crystal, space group, case, method, remark, result, experiment
orthorhombic SnTeO4, Cmmm, at 10 GPa, DFT-PBEsol, -, average volume per atom 12.7 Å³ per atom, -
rhombohedral MgTi, R-3m, -, DFT-PBEsol, doubtful, electronic density of states near the Fermi level (within about 0.2 eV) 0.761 states/eV per atom, -
TiC, P63mc, -, DFT-PBE, -, average volume per atom 11.9 Å³ per atom, TiC (Fm-3m): volume 10.13 Å³/atom (diffraction)
monoclinic W4S4Se3Te, Pm, -, GW (G₀W₀@PBE), -, theoretical minimum direct band gap 1.592 eV, -
YNbCu2Si4, P4mm, -, PET-MAD-S 1.6 (machine-learned potential), -, min. optical phonon freq. at Γ (imag. as negative) 130.1 cm⁻¹, -
tetragonal CdHf2, I4/mmm, -, rev-vdW-DF2, -, average volume per atom 21.8 Å³ per atom, -
monoclinic Sn3HfO8, P2/m, -, MACE-MPA-0 (machine-learned potential), -, average volume per atom 12.6 Å³ per atom, -
tetragonal ordered Sn0.125Ge0.125Si0.75, P-42m, at 2 GPa, DFT (LDA), -, average volume per atom 21.0 Å³ per atom, -
HfSe2, -, "two-dimensional structure, +2% biaxial strain in its plane", DFT-PBE, -, ionization energy 5.74 eV, -
ZrO2, Pca21, -, DFT-PBE, -, theoretical band gap 3.88 eV, ZrO2 (P21/c): band gap 5.5 eV
rhombohedral Ga5Sb4Bi, R3m, -, PET-OMat-S+D3(BJ) (machine-learned potential), -, formation enthalpy -0.04 eV per atom, -
monoclinic ordered Si2.5Ge0.5N4, Pm, -0.8% biaxial strain in the (100) plane, DFT-PBEsol, doubtful, CBM effective mass 0.76 mₑ, -